Computed values

HSE06+D3 run on SbNO2F6 (space group Cmmm), at 4 GPa finished: computed lowest direct band-gap energy E_dir = 6.238 eV, optical transition energy (median) = 14.19 eV
HSE06 run on CdZnGeSe4 (space group #82) finished: computed lowest direct band-gap energy E_dir = 1.887 eV
PBEsol0 run on Hf3S5Se (space group Cm), +2.25% shear strain between [010] and [100] finished: computed lowest direct band-gap energy E_dir = 2.495 eV [expt.: unstrained Hf3S5Se (alloy, P-3m1): band gap 1.73 eV (300 K, optical absorption edge)]
TASK run on AgCuIn2Te4 (space group #82) finished: computed lowest direct band-gap energy E_dir = 0.826 eV
HSE06+D3(BJ) run on MoF6 (space group Pnma), +0.75% uniaxial strain along [001] finished: computed lowest direct band-gap energy E_dir = 5.785 eV
DD-PBE0 run on C5H11NO2 (space group #14), under an applied pressure of 4 GPa finished: computed lowest direct band-gap energy E_dir = 9.532 eV
SCC-DFTB+LJ (tight binding) run on C28H30O2S2 (space group P-1), at 2 GPa finished: computed lowest direct band-gap energy E_dir = 1.467 eV
HSE06 run on In3Ga3P2As4 (space group P3m1) finished: computed lowest direct band-gap energy E_dir = 0.780 eV